First-principles data

trigonal GeSi$_2$ (#164), -1.2% uniaxial strain along [1-100] by GFN1-xTB (tight binding) => m$_h$* (harmonic average over directions) 0.234 m0, strain energy E$_s$ 1.163 meV/atom, uniaxial stress (tension positive) -1.369 GPa
hexagonal ZnTe (#194) by DFT (LDA) => volume 27 Å³ per atom; vs measured: ZnTe (F-43m): volume = 28.22 Å³/atom (diffraction)
trigonal TiSiC$_2$ (#156) by optB86b-vdW => volume 12 Å³ per atom
rhombohedral TaRu (#166) by DFT-PBEsol => D(E) averaged from about 0.2 eV below to about 0.2 eV above E$_F$ 1.177 states/eV per atom, average Fermi velocity 4.322 10⁵ m/s
rhombohedral Au$_5$Zn (#155) by DFT (r2SCAN) (remark: doubtful: it includes the strain energy of another functional's geometry) => enthalpy of formation -0.1 eV/atom
trigonal HfZrTiN$_3$ (#156) by DFT-PBE => unit-cell parameter a 3.170 Å, unit-cell parameter c 7.711 Å, density 8.901 g/cm^3, mean NN distance 2.215 Å
orthorhombic HfTaNb$_2$Si$_4$ (#47) by WC (remark: doubtful: it includes the strain energy of another functional's geometry) => enthalpy of formation -0.4 eV/atom
orthorhombic Sr$_3$CaHF$_7$ (#38) by DFT-PBEsol => calculated smallest direct gap 4.976 eV
Ba2SnTiO6 (P4/mmm) by hybrid DFT (HSE06) => calculated E$_g$ 3.2 eV
trigonal Ti$_2$CrN$_3$ (#164) by WC => D(E) averaged from about 0.2 eV below to about 0.2 eV above E$_F$ 0.487 states/eV per atom, spin polarization near the Fermi level 17.84 %, largest atomic spin magnetic moment 2.265 μ_B
cubic LaAlO$_3$ (#221), +0.8% biaxial strain in the (001) plane by DFT-PBEsol => conduction-band effective mass 0.52 m0
trigonal Zn$_6$S$_5$Se (#156) by PBE+D3(BJ) => m$_h$* (harmonic average over directions) 0.411 m0
monoclinic TaNbSe$_5$ (#6) by DFT (LDA) => D(E) averaged from about 0.2 eV below to about 0.2 eV above E$_F$ 0.614 states/eV per atom
orthorhombic Mg$_2$Co$_3$O$_5$ (#44) by DFT-PBEsol => enthalpy of formation -1.4 eV/atom
orthorhombic WRe$_2$ (#69) by SevenNet-0 (machine-learned potential) => enthalpy of formation 0.0 eV/atom
A15-type V$_3$Ge by AM05 (remark: doubtful: the average over energy may be far from the value at the Fermi level itself, and can even change the other way) => D(E) averaged from about 0.2 eV below to about 0.2 eV above E$_F$ 1.512 states/eV per atom
TiCoCuAl (P4mm) by DFT-PBEsol => basal-plane ρλ 9.575 10⁻¹⁶ Ω m², ρλ along the c-axis 15.29 10⁻¹⁶ Ω m²
wurtzite AlP, +2% uniaxial strain along [1-100] by DFT (r2SCAN) => lowest optical phonon frequency at Γ (imaginary shown as negative) 111.2 cm-1, average high-frequency dielectric constant 7.391, directionally averaged long-wavelength refractive index 2.719; vs measured: unstrained AlP (F-43m): electronic permittivity = 7.54, refractive index = 2.97 (at the band gap energy)
trigonal Cu$_2$ScAlO$_4$ (#164) by DFT-PBEsol => conduction-band effective mass 0.60 m0
orthorhombic Cd$_3$ZnTe$_2$Se$_2$ (#35), -0.5% biaxial strain in the (010) plane by DFT-PBE => m$_h$* (harmonic average over directions) 0.137 m0, strain energy E$_s$ 0.453 meV/atom, average of the two in-plane principal stresses (tension taken as positive) -0.351 GPa
tetragonal Nb$_2$Cr$_2$CN (#99), +3% uniaxial strain along [100] by DFT-PBEsol => unit-cell parameter c 7.168 Å, density 7.781 g/cm^3, mean NN distance 2.038 Å, shortest N nearest-neighbour distance 1.960 Å, longest center-to-vertex distance in the N coordination polyhedron 2.232 Å, avg. transverse strain ε$_T$ -0.826 %
TiZn2 (P63/mmc) by DFT-PBE => spin polarization near the Fermi level -12.44 %
tetragonal ZrZn$_2$Ge (#123) by SevenNet-0 (machine-learned potential) => C44 27.83 GPa, Poisson's ratio (Voigt–Reuss–Hill average) 0.375, v$_L$ (polycrystal) 4.647 km s⁻¹, isotropic aggregate V$_S$ 2.080 km s⁻¹, Debye temperature from elastic constants 271.0 K
monoclinic Cd$_3$Zn$_3$STe$_5$ (#8), -1.5% biaxial strain in the (001) plane, other dimensions held by DFT-PBEsol => mean NN distance 2.566 Å, shortest S nearest-neighbour distance 2.415 Å, longest center-to-vertex distance in the S coordination polyhedron 2.527 Å